formula, symmetry, system, experimental value, functional, result
KNaV2O6, C2/c, -, "volume = 15.07 Å³/atom (296 K, diffraction)", DFT (PBE), average volume per atom 15.8 Å³/atom
rock-salt strontia, "Fm-3m, No. 225", -, formation enthalpy = -3.07 eV/atom (298 K), HSEsol, formation energy from the elements -2.86 eV atom⁻¹
inverse trirutile V2WO6, -, -, volume = 10.54 Å³/atom (diffraction), r2SCAN meta-GGA, average volume per atom 10.5 Å³/atom
As2 P1 Si3, "Amm2, No. 38", -, -, r2SCAN meta-GGA, calculated direct band gap 1.74 eV
wolframite-type manganese molybdate, -, -, "MnMoO4 (α, C2/m): density = 4.02 g/cm³", r2SCAN meta-GGA, mass per unit volume 5.32 g/cm³; cohesive energy per atom 5.53 eV atom⁻¹
Cr2 Cs1 O1 S2, "P4/mmm, No. 123", -, -, DFT (PBE), max. atomic moment 2.39 Bohr magnetons; magnetization 0.00 T; magnitude of the spin polarisation of the Fermi-level density of states 0.0 %; energy by which FM order is favored over the best competing order -189 meV per magnetic atom
Au1 La1 Si1, "I-4m2, No. 119", -, -, r2SCAN meta-GGA, mass per unit volume 8.59 g/cm³; cohesive energy per atom 4.91 eV atom⁻¹; DOS(E_F) 0.549 per eV per atom
Be3P2, I-42d, -, -, r2SCAN meta-GGA, calculated energy gap 1.14 eV
Ag1 Mg1 P2 Y1, "P3m1, No. 156", -, -, r²SCAN+rVV10, mass per unit volume 4.67 g/cm³; E_compound − E_competing phases 30 meV atom⁻¹; cohesive energy per atom 4.29 eV atom⁻¹
F2 Hf1 O3 Te1, "P-1, No. 2", -, -, HSE06 hybrid DFT, calculated direct band gap 5.50 eV
Ru2ZrAl, Fm-3m, -, -, r2SCAN meta-GGA, formation energy from the elements -0.74 eV atom⁻¹
V2ClF3, R-3m, -, -, r2SCAN meta-GGA, formation energy from the elements -2.63 eV atom⁻¹
Ba3 Fe2 Mn1 O9, "R3m, No. 160", -, -, r2SCAN meta-GGA, mass per unit volume 6.12 g/cm³; E_compound − E_competing phases 12 meV atom⁻¹; cohesive energy per atom 5.32 eV atom⁻¹
B5 Cu1 S4, "I-4, No. 82", -, -, the RPA on the volume (on PBEsol's orbitals), RPA equilibrium volume 11.71 Å³/atom
Au2 Pd1 Sn1, "Pmmn, No. 59", -, -, r2SCAN meta-GGA, total magnetic moment per atom 0.00 Bohr magnetons per atom
Mg1 Mn1 Na3 O5, "Cm, No. 8", "double counting: following, kelvin: 600", -, PBEsol+DMFT at 600 K, magnetic-ion contribution to the states at the poorer edge of that gap 0.0 %
Mn3 Pt5 Sb5 Ti2, "Imm2, No. 44", -, -, r2SCAN meta-GGA, total magnetic moment per atom 0.93 Bohr magnetons per atom
Ge1 Ni1 Ta1, "Pnma, No. 62", -, -, r2SCAN meta-GGA, average volume per atom 14.0 Å³/atom
BaMgS2, I-42d, -, -, HSEsol, average volume per atom 26.1 Å³/atom
Bi1 Ca1 Pd1, "Pnma, No. 62", -, -, DFT (PBE), formation energy from the elements -0.75 eV atom⁻¹
tin triphosphide, "R-3m, No. 166", -, -, r²SCAN+rVV10, formation energy from the elements -0.04 eV atom⁻¹
ZrMn6Ge6, P6/mmm, -, -, r2SCAN meta-GGA, mass per unit volume 7.74 g/cm³; E_compound − E_competing phases 4 meV atom⁻¹; cohesive energy per atom 4.00 eV atom⁻¹; DOS(E_F) 0.27 per eV per atom
F6 Fe1 Mn2, "Cmmm, No. 65", -, -, r²SCAN+U, total magnetic moment per atom 0.11 Bohr magnetons per atom
Ag1 Cl4 Ni1, "P-1, No. 2", -, -, r²SCAN+rVV10, total magnetic moment per atom 0.00 Bohr magnetons per atom
P1 Pt1 Sc1, "P63mc, No. 186", -, -, DFT (PBE), average volume per atom 17.1 Å³/atom
NiBO3, R-3, -, -, r²SCAN+U, total magnetic moment per atom 0.20 Bohr magnetons per atom
Na2FeO3, Cmcm, -, -, r2SCAN meta-GGA, mass per unit volume 2.70 g/cm³; cohesive energy per atom 4.14 eV atom⁻¹
La1 O4 Pa1, "I41/amd, No. 141", -, -, r2SCAN meta-GGA, mass per unit volume 8.56 g/cm³; E_compound − E_competing phases 35 meV atom⁻¹; cohesive energy per atom 7.54 eV atom⁻¹
Ag1 Cu1 Sb2 Yb2, "P3m1, No. 156", nonmagnetic calculation, -, r2SCAN meta-GGA, G 34 GPa; tensile modulus 86 GPa
O4 Th1 Zr1, "P-4m2, No. 115", -, -, r2SCAN meta-GGA, electronic part of the relative permittivity at the r²SCAN level 5.00
Hg1 Li2 O2, "I4/mmm, No. 139", -, -, HSE06 hybrid DFT, average volume per atom 14.2 Å³/atom
Br6 Nb1 Te2, "P-1, No. 2", gap: HSE06, -, the Bethe-Salpeter equation (on r²SCAN's bands), energy difference ΔE between the first non-dark singlet state and the lowest singlet state 0.000 meV